Calculated properties

Q: What does PET-OMat-S (machine-learned potential) give for Ge3Si3N8 (C2)?
A: The elastic Debye temperature θD is 790.0 K.

Q: What does vdW-DF-cx give for PtIrMo5Nb (Pmm2)?
A: The formation energy per atom is -0.15 eV per atom.

Q: What does GFN1-xTB (tight binding) give for CSi5 (I-4m2)?
A: The min. optical phonon freq. at Γ (imag. as negative) is 130.5 cm^-1.

Task: estimate the r²SCAN result for Rh3Si2Se2 (R-3m).
Answer: min. optical phonon freq. at Γ (imag. as negative) -96.56 cm^-1

Q: What does SevenNet-0 (machine-learned potential) give for Al2GaLuO6 (R3)?
A: The B0 is 180 GPa.

Task: estimate the GGA-PBE result for V2CaO6 (C2/m) (external pressure of 3 GPa) (remark: without LO-TO splitting).
Answer: highest optical phonon frequency at Γ 964 cm^-1
Experiment gives V2CaO6 (C2/m) at ambient pressure a highest zone-centre phonon of 958 cm⁻¹ (powder, Raman spectroscopy).

Task: estimate the optB88-vdW result for 6H-ZnS (initial space group P63mc, form 2).
Answer: relative energy vs. the wurtzite polymorph -3.13 meV per atom

Q: What does LDA give for Sn5MgO6 (P4mm)?
A: The calculated energy band gap is 0.53 eV.